Simulation summary

GGA-PBE run on ordered Mg0.8Zn0.2O(001) surface (space group Immm), 22.1 Å film (remark: doubtful: it includes the strain energy of another functional's geometry) finished: surface energy = 2.1 J/m2
GGA-PBEsol run on Pt3NiAl6 (space group P3m1), Cu dopant on a Pt site (site 2 of 3), 1 in 9 finished: substitution energy = 1.8 eV
MACE-MPA-0 (machine-learned potential) run on CdAs(001) surface (space group Pbca), 8.2 Å film finished: surface energy = 0.4 J/m2
GGA-PBEsol run on ordered Ga0.5Al0.5N(11-20) surface (space group R-3m), 7.3 Å film finished: ionization energy = 4.6 eV
GGA-PBE run on Li2NbBiO6 (space group R3) (remark: doubtful: the cell and its end members may not have kept one structure) finished: energy of mixing from LiNbO3 and LiBiO3 in the R-3 structure = 45.47 meV/atom
r²SCAN run on ullmannite-type PdSbS(001) surface (space group P213), 6.3 Å film finished: work function = 4.9 eV
rev-vdW-DF2 run on Sn2Ge2SeTe3 (space group Pm), sheet, 1 layer finished: mean distance to the nearest neighbour = 2.791 Å, height between the outermost atoms = 8.843 Å, lattice constant a = 4.300 Å, lattice constant b = 4.514 Å
rigid-ion Morse (force field) run on TiO2 (space group P3221) finished: volume = 19 Å³/atom; vs observed: TiO2 (P42/mnm): volume 10.38 Å³/atom (diffraction)